DFT results

crystal  symmetry  case  expt.  method  remark  result
CdIn4Sb4Se  R3m, no. 160  -  -  DFT (PBEsol)  -  calculated bandgap 0.00 eV
BiSbAs2  R3m, no. 160  +0.5% uniaxial strain parallel to [1-100]  -  r2SCAN+D3(BJ)  without LO-TO splitting  highest Γ-point phonon frequency 218 cm⁻¹
Hf5TiSn2  I4/mmm, no. 139  -  -  hybrid DFT (HSE06)  -  calculated bandgap 0.00 eV
SnGe3O4  Pm, no. 6  -  -  r2SCAN+rVV10  -  volume 16.1 Å3/atom
BaSnZnSb2  Cmc21  at 2 GPa  -  DFT (r2SCAN)  -  volume 30.2 Å3/atom
CsKLi2Te2  P4mm, no. 99  -  -  MACE-MPA-0 (machine-learned potential)  -  c44 8.99 GPa; polycrystalline Poisson's ratio ν (Hill average) 0.220; v_L (polycrystal) 2.825 km s⁻¹; transverse elastic wave velocity in the polycrystal 1.692 km s⁻¹; Debye temperature Θ_D from the average sound velocity 171.8 K
RaSrPd2O6  P3m1, no. 156  -  -  HSE06+BSE  -  binding energy E_b of the lowest-energy direct exciton 1.480 eV
La2Zr2O7  Fd-3m  -  volume = 14.35 Å³/atom (diffraction)  DFT (r2SCAN)  -  volume 14.4 Å3/atom
strontium metavanadate  C2/m, no. 12  P = 6 GPa  -  optB88-vdW  -  calculated minimum direct band gap 2.361 eV
MgTlP  P4/nmm, no. 129  -  -  PET-OMAD-S (machine-learned potential)  doubtful: the cell is unstable against strain in DFT  c11 65.90 GPa; c12 28.08 GPa; c13 33.47 GPa; c33 44.35 GPa; c44 -9.52 GPa
LiScC  F-43m, no. 216  -  -  DFT (r2SCAN)  -  cell parameter a 5.318 Å; density ρ 2.822 g/cm³; avg. NN distance r_NN 2.303 Å
SnGeO4  I-4m2, no. 119  (001) plane strained biaxially by +1%  -  PET-OMAD-S (machine-learned potential)  -  directionally averaged lattice thermal conductivity κ_L at room temperature 9.963 W/m·K; phonon thermal conductivity perpendicular to the c-axis at room temperature 10.00 W/m·K; c-axis lattice thermal conductivity at room temperature 9.880 W/m·K; directionally averaged lattice thermal conductivity at room temperature without isotope scattering 10.07 W/m·K
titanium(IV) nitride  R-3m, no. 166  -  Ti3N4 (I-43d): bulk modulus = 290 GPa (X-ray P-V equation of state in a diamond anvil cell)  DFT (PBEsol)  -  bulk modulus B 235 GPa
LaRu  Pm-3m, no. 221  -  -  hybrid DFT (HSE06)  -  volume 22.3 Å3/atom
Hf2MoFe  Fm-3m, no. 225  -  -  DFT (PBEsol)  -  D(E) averaged from about 0.2 eV below to about 0.2 eV above E_F 1.168 states/eV per atom; isotropic shear modulus μ (Hill approximation) 65.26 GPa; aggregate Young's modulus Y (VRH) 174.4 GPa; c11 292.9 GPa; c12 119.4 GPa; c44 53.87 GPa
Ga5Sb3N6As2  P3m1, no. 156  at the lattice parameters of Ga5Al3N6As2  -  hybrid DFT (HSE06)  -  D(E) averaged from about 0.4 eV below to about 0.4 eV above E_F 0.141 states/eV per atom